1. cobaltite (cobalt sulfarsenide): Boltzmann equation in r2SCAN share of the lattice thermal conductivity that is tunnelling between modes at 300 K by the Boltzmann equation in r2SCAN 0.37 %, ratio of the best direction's lattice thermal conductivity to the worst's at 300 K by the Boltzmann equation in r2SCAN 1.21, lattice thermal conductivity in its worst direction at 300 K by the Boltzmann equation in r2SCAN 26.54 W/(m K), mean width of the phonons, as a share of their frequency, at 300 K by the Boltzmann equation in r2SCAN 0.23 %, mean lattice thermal conductivity in r2SCAN at 300 K 29.38 W/(m K)
2. tetragonal Hg2Cd2ZnTe5 (I-4m2): Boltzmann equation in r2SCAN+rVV10 share of the lattice thermal conductivity that is tunnelling between modes at 300 K by the Boltzmann equation in r2SCAN 12.78 %, ratio of the best direction's lattice thermal conductivity to the worst's at 300 K by the Boltzmann equation in r2SCAN 1.66, lattice thermal conductivity in its worst direction at 300 K by the Boltzmann equation in r2SCAN 0.52 W/(m K), mean width of the phonons, as a share of their frequency, at 300 K by the Boltzmann equation in r2SCAN 5.60 %, mean lattice thermal conductivity at 300 K by the Boltzmann equation in r2SCAN 0.75 W/(m K)
3. sphalerite (zinc sulfide): Boltzmann equation in r2SCAN share of the lattice thermal conductivity that is tunnelling between modes at 300 K by the Boltzmann equation in r2SCAN 1.08 %, ratio of the best direction's lattice thermal conductivity to the worst's at 300 K by the Boltzmann equation in r2SCAN 1.00, lattice thermal conductivity in its worst direction at 300 K by the Boltzmann equation in r2SCAN 36.06 W/(m K), mean width of the phonons, as a share of their frequency, at 300 K by the Boltzmann equation in r2SCAN 1.78 %, mean lattice thermal conductivity in r2SCAN at 300 K 36.1 W/(m K); vs expt.: thermal conductivity = 27 W/(m K) (m-ZnS grade)
4. columbite-type magnesium metavanadate: Boltzmann equation in r2SCAN share of the lattice thermal conductivity that is tunnelling between modes at 300 K by the Boltzmann equation in r2SCAN 17.00 %, ratio of the best direction's lattice thermal conductivity to the worst's at 300 K by the Boltzmann equation in r2SCAN 1.90, lattice thermal conductivity in its worst direction at 300 K by the Boltzmann equation in r2SCAN 3.70 W/(m K), mean width of the phonons, as a share of their frequency, at 300 K by the Boltzmann equation in r2SCAN 2.10 %, mean lattice thermal conductivity at 300 K by the Boltzmann equation in r2SCAN 5.05 W/(m K)
5. kesterite Ag2ZnGeS4 (I-4): Boltzmann equation in r2SCAN share of the lattice thermal conductivity that is tunnelling between modes at 300 K by the Boltzmann equation in r2SCAN 17.04 %, ratio of the best direction's lattice thermal conductivity to the worst's at 300 K by the Boltzmann equation in r2SCAN 1.21, lattice thermal conductivity in its worst direction at 300 K by the Boltzmann equation in r2SCAN 0.63 W/(m K), mean width of the phonons, as a share of their frequency, at 300 K by the Boltzmann equation in r2SCAN 4.19 %, mean lattice thermal conductivity in r2SCAN at 300 K 0.721 W/(m K)
6. monoclinic LaCoN3 (C2/m): Boltzmann equation in r2SCAN share of the lattice thermal conductivity that is tunnelling between modes at 300 K by the Boltzmann equation in r2SCAN 6.47 %, ratio of the best direction's lattice thermal conductivity to the worst's at 300 K by the Boltzmann equation in r2SCAN 1.75, lattice thermal conductivity in its worst direction at 300 K by the Boltzmann equation in r2SCAN 2.29 W/(m K), mean width of the phonons, as a share of their frequency, at 300 K by the Boltzmann equation in r2SCAN 3.40 %, mean lattice thermal conductivity at 300 K by the Boltzmann equation in r2SCAN 2.93 W/(m K)
7. Mg2NbN3 (C2/c): Boltzmann equation in r2SCAN share of the lattice thermal conductivity that is tunnelling between modes at 300 K by the Boltzmann equation in r2SCAN 2.10 %, ratio of the best direction's lattice thermal conductivity to the worst's at 300 K by the Boltzmann equation in r2SCAN 2.29, lattice thermal conductivity in its worst direction at 300 K by the Boltzmann equation in r2SCAN 13.96 W/(m K), mean width of the phonons, as a share of their frequency, at 300 K by the Boltzmann equation in r2SCAN 1.34 %, mean lattice thermal conductivity in r2SCAN at 300 K 20.0 W/(m K)
8. wurtzite zinc telluride: Boltzmann equation in r2SCAN share of the lattice thermal conductivity that is tunnelling between modes at 300 K by the Boltzmann equation in r2SCAN 0.27 %, ratio of the best direction's lattice thermal conductivity to the worst's at 300 K by the Boltzmann equation in r2SCAN 1.03, lattice thermal conductivity in its worst direction at 300 K by the Boltzmann equation in r2SCAN 15.68 W/(m K), mean width of the phonons, as a share of their frequency, at 300 K by the Boltzmann equation in r2SCAN 0.96 %, mean lattice thermal conductivity at 300 K by the Boltzmann equation in r2SCAN 15.84 W/(m K); vs expt.: ZnTe (F-43m): thermal conductivity = 13.21 W/(m K) (295 K, photopyroelectric diffusivity and effusivity)
9. tetragonal Zn2SeS (P-4m2): Boltzmann equation in r2SCAN share of the lattice thermal conductivity that is tunnelling between modes at 300 K by the Boltzmann equation in r2SCAN 0.40 %, ratio of the best direction's lattice thermal conductivity to the worst's at 300 K by the Boltzmann equation in r2SCAN 1.13, lattice thermal conductivity in its worst direction at 300 K by the Boltzmann equation in r2SCAN 17.62 W/(m K), mean width of the phonons, as a share of their frequency, at 300 K by the Boltzmann equation in r2SCAN 1.36 %, mean lattice thermal conductivity in r2SCAN at 300 K 19.2 W/(m K)
10. tetragonal Y2Sc2Ga2O (I4/mmm): Boltzmann equation in r2SCAN share of the lattice thermal conductivity that is tunnelling between modes at 300 K by the Boltzmann equation in r2SCAN 0.91 %, mean width of the phonons, as a share of their frequency, at 300 K by the Boltzmann equation in r2SCAN 0.89 %
11. Mg4CdSe5 (R3m): Boltzmann equation in r2SCAN+rVV10 share of the lattice thermal conductivity that is tunnelling between modes at 300 K by the Boltzmann equation in r2SCAN 1.08 %, ratio of the best direction's lattice thermal conductivity to the worst's at 300 K by the Boltzmann equation in r2SCAN 2.36, lattice thermal conductivity in its worst direction at 300 K by the Boltzmann equation in r2SCAN 4.40 W/(m K), mean width of the phonons, as a share of their frequency, at 300 K by the Boltzmann equation in r2SCAN 0.97 %, mean lattice thermal conductivity at 300 K by the Boltzmann equation in r2SCAN 8.40 W/(m K), mean lattice thermal conductivity in r2SCAN with dispersion forces at 300 K in grains of 20 nm 2.66 W/(m K)
12. orthorhombic zinc monoarsenide (Pbca): Boltzmann equation in r2SCAN share of the lattice thermal conductivity that is tunnelling between modes at 300 K by the Boltzmann equation in r2SCAN 6.00 %, ratio of the lattice thermal conductivity in r2SCAN at 300 K in the best direction to that in the worst 1.24, lattice thermal conductivity in r2SCAN at 300 K in the worst direction 2.87 W/(m K), mean width of the phonons, as a share of their frequency, in r2SCAN at 300 K 3.9 %, mean lattice thermal conductivity at 300 K by the Boltzmann equation in r2SCAN 3.30 W/(m K); vs expt.: thermal conductivity = 2 W/(m K) (295 K, total conductivity measured at 2-400 K)
13. Ba4Hf3O10 (I4/mmm): Boltzmann equation in r2SCAN share of the lattice thermal conductivity that is tunnelling between modes at 300 K by the Boltzmann equation in r2SCAN 10.92 %, ratio of the best direction's lattice thermal conductivity to the worst's at 300 K by the Boltzmann equation in r2SCAN 1.89, lattice thermal conductivity in its worst direction at 300 K by the Boltzmann equation in r2SCAN 2.83 W/(m K), mean width of the phonons, as a share of their frequency, at 300 K by the Boltzmann equation in r2SCAN 2.56 %, mean lattice thermal conductivity in r2SCAN at 300 K 4.51 W/(m K)
14. monoclinic ScAl3N4 (Cm): Boltzmann equation in r2SCAN share of the lattice thermal conductivity that is tunnelling between modes at 300 K by the Boltzmann equation in r2SCAN 0.00 %, ratio of the best direction's lattice thermal conductivity to the worst's at 300 K by the Boltzmann equation in r2SCAN 1.50, lattice thermal conductivity in r2SCAN at 300 K in the worst direction 72.6 W/(m K), mean width of the phonons, as a share of their frequency, at 300 K by the Boltzmann equation in r2SCAN 0.30 %, mean lattice thermal conductivity at 300 K by the Boltzmann equation in r2SCAN 86.29 W/(m K)
15. orthorhombic ZrSnSe4 (Imm2): Boltzmann equation in r2SCAN+rVV10 share of the lattice thermal conductivity that is tunnelling between modes at 300 K by the Boltzmann equation in r2SCAN 3.14 %, ratio of the best direction's lattice thermal conductivity to the worst's at 300 K by the Boltzmann equation in r2SCAN 6.12, mean width of the phonons, as a share of their frequency, at 300 K by the Boltzmann equation in r2SCAN 3.15 %, mean lattice thermal conductivity at 300 K by the Boltzmann equation in r2SCAN 3.09 W/(m K)
16. triclinic BiZrO4 (P-1): Boltzmann equation in r2SCAN share of the lattice thermal conductivity that is tunnelling between modes at 300 K by the Boltzmann equation in r2SCAN 23.47 %, ratio of the best direction's lattice thermal conductivity to the worst's at 300 K by the Boltzmann equation in r2SCAN 1.19, lattice thermal conductivity in r2SCAN at 300 K in the worst direction 2.11 W/(m K), mean width of the phonons, as a share of their frequency, at 300 K by the Boltzmann equation in r2SCAN 3.16 %, mean lattice thermal conductivity at 300 K by the Boltzmann equation in r2SCAN 2.34 W/(m K)
17. trigonal AgBi4Te7 (P-3m1): Boltzmann equation in r2SCAN+rVV10 (remark: relaxed again to a volume 8% larger than its try's) share of the lattice thermal conductivity that is tunnelling between modes at 300 K by the Boltzmann equation in r2SCAN 15.72 %, mean width of the phonons, as a share of their frequency, at 300 K by the Boltzmann equation in r2SCAN 3.50 %
18. trigonal RbGeIO6 (P312): Boltzmann equation in r2SCAN share of the lattice thermal conductivity that is tunnelling between modes at 300 K by the Boltzmann equation in r2SCAN 2.05 %, ratio of the best direction's lattice thermal conductivity to the worst's at 300 K by the Boltzmann equation in r2SCAN 6.15, lattice thermal conductivity in its worst direction at 300 K by the Boltzmann equation in r2SCAN 1.39 W/(m K), mean width of the phonons, as a share of their frequency, at 300 K by the Boltzmann equation in r2SCAN 1.27 %, mean lattice thermal conductivity at 300 K by the Boltzmann equation in r2SCAN 6.14 W/(m K), mean lattice thermal conductivity in r2SCAN at 300 K in grains of 20 nm 3.16 W/(m K)
19. orthorhombic TlCuHfSe3 (Cmcm): Boltzmann equation in r2SCAN share of the lattice thermal conductivity that is tunnelling between modes at 300 K by the Boltzmann equation in r2SCAN 16.14 %, ratio of the best direction's lattice thermal conductivity to the worst's at 300 K by the Boltzmann equation in r2SCAN 4.26, lattice thermal conductivity in its worst direction at 300 K by the Boltzmann equation in r2SCAN 0.33 W/(m K), mean width of the phonons, as a share of their frequency, at 300 K by the Boltzmann equation in r2SCAN 4.93 %, mean lattice thermal conductivity in r2SCAN at 300 K 0.923 W/(m K)
20. triclinic SrWN3 (P1): Boltzmann equation in r2SCAN share of the lattice thermal conductivity that is tunnelling between modes at 300 K by the Boltzmann equation in r2SCAN 2.17 %, ratio of the best direction's lattice thermal conductivity to the worst's at 300 K by the Boltzmann equation in r2SCAN 2.20, lattice thermal conductivity in r2SCAN at 300 K in the worst direction 4.43 W/(m K), mean width of the phonons, as a share of their frequency, at 300 K by the Boltzmann equation in r2SCAN 1.39 %, mean lattice thermal conductivity at 300 K by the Boltzmann equation in r2SCAN 6.94 W/(m K)
21. defect chalcopyrite zinc gallium selenide: Boltzmann equation in r2SCAN+rVV10 share of the lattice thermal conductivity that is tunnelling between modes at 300 K by the Boltzmann equation in r2SCAN 0.67 %, ratio of the best direction's lattice thermal conductivity to the worst's at 300 K by the Boltzmann equation in r2SCAN 1.30, lattice thermal conductivity in its worst direction at 300 K by the Boltzmann equation in r2SCAN 7.82 W/(m K), mean width of the phonons, as a share of their frequency, at 300 K by the Boltzmann equation in r2SCAN 0.69 %, mean lattice thermal conductivity at 300 K by the Boltzmann equation in r2SCAN 8.60 W/(m K), mean lattice thermal conductivity in r2SCAN with dispersion forces at 300 K in grains of 20 nm 2.083 W/(m K)
22. dolomite-type MgSn(BO3)2: Boltzmann equation in r2SCAN+rVV10 share of the lattice thermal conductivity that is tunnelling between modes at 300 K by the Boltzmann equation in r2SCAN 1.39 %, ratio of the best direction's lattice thermal conductivity to the worst's at 300 K by the Boltzmann equation in r2SCAN 1.42, lattice thermal conductivity in its worst direction at 300 K by the Boltzmann equation in r2SCAN 13.58 W/(m K), mean width of the phonons, as a share of their frequency, at 300 K by the Boltzmann equation in r2SCAN 0.73 %, mean lattice thermal conductivity at 300 K by the Boltzmann equation in r2SCAN 17.37 W/(m K)
23. tetragonal Li2ZnGeTe4 (I-4): Boltzmann equation in r2SCAN+rVV10 share of the lattice thermal conductivity that is tunnelling between modes at 300 K by the Boltzmann equation in r2SCAN 1.46 %, ratio of the best direction's lattice thermal conductivity to the worst's at 300 K by the Boltzmann equation in r2SCAN 1.25, lattice thermal conductivity in its worst direction at 300 K by the Boltzmann equation in r2SCAN 3.49 W/(m K), mean width of the phonons, as a share of their frequency, at 300 K by the Boltzmann equation in r2SCAN 2.33 %, mean lattice thermal conductivity at 300 K by the Boltzmann equation in r2SCAN 3.78 W/(m K)
24. chalcopyrite CuGaTe2 (I-42d): Boltzmann equation in r2SCAN share of the lattice thermal conductivity that is tunnelling between modes at 300 K by the Boltzmann equation in r2SCAN 1.30 %, ratio of the best direction's lattice thermal conductivity to the worst's at 300 K by the Boltzmann equation in r2SCAN 1.00, lattice thermal conductivity in r2SCAN at 300 K in the worst direction 11.82 W/(m K), mean width of the phonons, as a share of their frequency, at 300 K by the Boltzmann equation in r2SCAN 1.00 %, mean lattice thermal conductivity at 300 K by the Boltzmann equation in r2SCAN 11.83 W/(m K); vs expt.: thermal conductivity = 7.4 W/(m K) (300 K)